First-principles data

PBE run on orthorhombic Hg2Zn3SeTe4 in Imm2, orthorhombic, (001) plane strained biaxially by +1.5% finished: mean atomic volume = 31.8 Å³/atom
PBE run on BC8 tin finished: mean atomic volume = 33.3 Å³/atom [measured: Sn (I41/amd): volume 27.05 Å³/atom (diffraction)]
PBE run on B2 cobalt aluminide finished: mean atomic volume = 11.6 Å³/atom
LDA run on B1 silver chloride finished: mean atomic volume = 19.2 Å³/atom [measured: volume 21.33 Å³/atom (diffraction)]
LAK run on In5P3As2 in I-4m2 finished: mean atomic volume = 28.0 Å³/atom
r2SCAN run on orthorhombic Pb3Hg3STe5 in Pmmm, orthorhombic finished: mean atomic volume = 30.4 Å³/atom
SevenNet-l3i5 (machine-learned potential) run on orthorhombic TeSeMoO9 in Amm2, orthorhombic finished: mean atomic volume = 13.6 Å³/atom
PBEsol run on FeNbO4 in Cmmm, spins alternating (110) planes finished: mean atomic volume = 11.0 Å³/atom [measured: FeNbO4 (P2/c): volume 10.82 Å³/atom (diffraction)]
r²SCAN+rVV10 run on hexagonal aluminum nitride (AlN) in P63/mmc, hexagonal finished: mean atomic volume = 15.3 Å³/atom [measured: AlN (P63mc): volume 10.43 Å³/atom (diffraction)]
LDA run on orthorhombic ZnBi in Pbca, orthorhombic, (001) plane strained biaxially by +4.5% finished: mean atomic volume = 26.8 Å³/atom [measured: unstrained ZnBi (P63mc): volume 33.44 Å³/atom (diffraction)]
MACE-MPA-0 (machine-learned potential) run on monoclinic Y2GeSiO7 in Cm, monoclinic, +1.5% uniaxial strain parallel to [001] finished: mean atomic volume = 14.0 Å³/atom
PBE run on orthorhombic Sm2Co3Ga9 in Cmcm, orthorhombic finished: mean atomic volume = 16.2 Å³/atom
PBEsol run on α-germanium nitride, -2.25% uniaxial strain parallel to [1-100] finished: mean atomic volume = 12.3 Å³/atom
PBEsol run on trigonal YInAlN3 in P3m1, trigonal finished: mean atomic volume = 11.7 Å³/atom
MACE-MPA-0 (machine-learned potential) run on monoclinic RuCoNi2Ge4 in Pm, monoclinic, (001) plane strained biaxially by +3% finished: mean atomic volume = 14.6 Å³/atom
GFN1-xTB (tight binding) run on hexagonal LiCdC12 in P6/mmm, hexagonal finished: mean atomic volume = 11.9 Å³/atom
PBEsol run on half-Heusler ScPdSb in F-43m, +0.75% biaxial strain in the (110) plane finished: mean atomic volume = 20.9 Å³/atom
PBE run on Tb3Fe4Sn4 in Fmm2 finished: mean atomic volume = 21.6 Å³/atom
PBE run on trigonal ordered In0.5Ga0.5N in P3m1, trigonal finished: mean atomic volume = 13.9 Å³/atom
GFN1-xTB (tight binding) run on fluorite-type cobalt disilicide in Fm-3m, cubic, (001) plane strained biaxially by +1% finished: mean atomic volume = 13.8 Å³/atom [measured: unstrained CoSi2 (Fm-3m): volume 12.87 Å³/atom (diffraction)]
r²SCAN+SOC run on tetragonal tin dioxide (SnO2) in P42/nmc, tetragonal finished: mean atomic volume = 11.4 Å³/atom [measured: SnO2 (P42/mnm): volume 11.92 Å³/atom (diffraction)]
PBE run on gamma-TiH in P42/mmc finished: mean atomic volume = 10.0 Å³/atom
PBE run on rhombohedral Ag2Cu3Cl4Br in R3m, rhombohedral finished: mean atomic volume = 23.1 Å³/atom
PET-OMAD-S (machine-learned potential) run on InSb in Pmmn, -1.5% uniaxial strain along [100] finished: mean atomic volume = 26.5 Å³/atom [measured: unstrained InSb (F-43m): volume 33.98 Å³/atom (diffraction)]
EAM (force field) run on tetragonal FeCo2 in I4/mmm, tetragonal finished: mean atomic volume = 11.3 Å³/atom
PET-MAD-S 1.6+D3(BJ) (machine-learned potential) run on trigonal Zn2NCl in P3m1, trigonal, (0001) plane strained biaxially by +1% finished: mean atomic volume = 16.4 Å³/atom
MACE-MPA-0 (machine-learned potential) run on FeGa4 in Im-3m finished: mean atomic volume = 16.7 Å³/atom
PET-MAD-S 1.6+D3(BJ) (machine-learned potential) run on hexagonal ordered W0.75Mo0.25S2 in P-6m2, hexagonal, (0001) plane strained biaxially by -1.5% finished: mean atomic volume = 17.5 Å³/atom
PBE+U run on orthorhombic V2In3MnO9 in Ama2, orthorhombic finished: mean atomic volume = 12.6 Å³/atom
r2SCAN run on trigonal SnSi5Ge6 in P3m1, trigonal finished: mean atomic volume = 22.5 Å³/atom
GFN1-xTB (tight binding) run on wurtzite beryllium selenide finished: mean atomic volume = 17.0 Å³/atom
SevenNet-l3i5 (machine-learned potential) run on monoclinic barium bismuthate in C2/m, monoclinic finished: mean atomic volume = 17.2 Å³/atom [measured: volume 16.35 Å³/atom (diffraction)]